DFT results

r2SCAN linear response predicts that MnBa2TeO6 in Fm-3m (transition: Néel) has a Curie-Weiss temperature by linear response of -271 K, a magnon bandwidth by linear response of 21 meV and a magnon speed by linear response of 13.1 km/s. Experimentally, it has a Curie-Weiss temperature of -168 K (from the magnetic susceptibility, on a powder). HSE06 gives Zn2SrSbAs in P3m1 a theoretical least direct gap of 0.14 eV. r2SCAN+U gives V2Cr3O10 in C2/m a volume of 9.7 Å³ per atom. r2SCAN gives Li2SiF6 in P-31m a net moment of 0.00 μB per atom. HSE06 predicts that CdBiO2Br in I4mm has a theoretical band gap of 2.62 eV. Measurements on CdBiO2Br (alloy, I4/mmm) find a band gap of 2.76 eV (nanostructure, diffuse reflectance). r2SCAN gives Hg9Cd in R32 a volume of 27.2 Å³ per atom. r2SCAN+rVV10 gives HfSe2S in P21/m a density of 6.78 g/cm³, an energy above competing phases of 43 meV/atom and a cohesive energy of 5.02 eV/atom. PBEsol predicts that AgTbBaS3 in C2/m has an energy to lift an f electron into the empty bands, in the Hubbard-I limit of 3.7 eV. HSE06 predicts that Li2LuScO4 in P21/m has a theoretical band gap of 6.00 eV. PBE gives Tl2MgF4 in I4/mmm a volume of 17.4 Å³ per atom. r2SCAN predicts that W3Zn2Li2O12 in P1 has a theoretical band gap of 3.95 eV. r2SCAN predicts that LaSr4Li12 in P-6m2 has a volume of 30.8 Å³ per atom. r2SCAN+U gives VMnLiO4 in I-4 a volume of 13.6 Å³ per atom. In the lab, VMnLiO4 (Cmcm) shows a volume of 11.45 Å³/atom (297 K, diffraction). r2SCAN gives NbFeGe in P-62m a net moment of 0.00 μB per atom. PBE gives VTbB4 in Cmmm a volume of 10.1 Å³ per atom. r2SCAN predicts that Ta3Eu2KO10 in P4/mmm has a density of 7.46 g/cm³, an energy above competing phases of 33 meV/atom, a cohesive energy of 6.73 eV/atom and a states at Fermi level of 0.37 per eV per atom. PBE gives VFe5AlSi in P4/nmm a net moment of 0.51 μB per atom. r2SCAN+U fit to orders, Monte Carlo predicts that MnFe2O4 in Imma (transition: Curie) has a Curie temperature by the fit to orders of 786 K. When MnFe2O4 (inverse spinel) is measured, the Curie temperature is 573 K. r2SCAN predicts that Cu3KO4 in Cmmm has a largest atomic moment of 0.33 μB and a magnetisation of 0.00 T. r2SCAN gives GdZrTc4 in P-3m1 a density of 9.99 g/cm³, an energy above competing phases of 11 meV/atom, a cohesive energy of 6.00 eV/atom and a states at Fermi level of 1.06 per eV per atom. r2SCAN+rVV10 predicts that SnMn4Cs2Te3 in Amm2 has a net moment of 0.00 μB per atom. r2SCAN predicts that In4Pt5Th2 in R3m has a volume of 21.8 Å³ per atom. r2SCAN gives Tl3Rh4Dy in Im-3m (remark: 4f moments left out; the magnetic order is undecided) a net moment of 0.06 μB per atom. r2SCAN gives TcK2I6 in Fm-3m a largest atomic moment of 2.37 μB, a magnetisation of 0.00 T and a lead of parallel spins over the best other order of -14 meV per magnetic atom. r2SCAN+U+rVV10 predicts that Mn2Si2O7 in Cm has a largest atomic moment of 3.26 μB, a magnetisation of 0.00 T and a lead of parallel spins over the best other order of -3 meV per magnetic atom. r2SCAN predicts that Fe3Ge in Pm-3m has an energy of formation of -0.08 eV per atom. PBE gives CsUO6P in P4/nmm a volume of 21.0 Å³ per atom. r2SCAN gives cubic MoFeSr2O6 a density of 5.72 g/cm³, an energy above competing phases of -4 meV/atom, a cohesive energy of 5.68 eV/atom and a states at Fermi level of 0.16 per eV per atom. As measured, MoFeSr2O6 (double perovskite, P4/mmm) has a density of 5714 kg/m³. r2SCAN gives double perovskite WNiCa2O6 a largest atomic moment of 1.64 μB, a magnetisation of 0.00 T and a lead of parallel spins over the best other order of -20 meV per magnetic atom. Experimentally, it has an ordered moment of 1.94 μB (for Ni, at 10 K, by neutron diffraction, on a powder). HSE06 gives CrYO4 in I41/a a theoretical band gap of 1.91 eV. r2SCAN predicts that Cr3K2As3 in Pm has a density of 3.95 g/cm³, a cohesive energy of 3.04 eV/atom and a states at Fermi level of 0.22 per eV per atom. r2SCAN+U gives Ag3NiCl8 in P-3 a net moment of 0.00 μB per atom.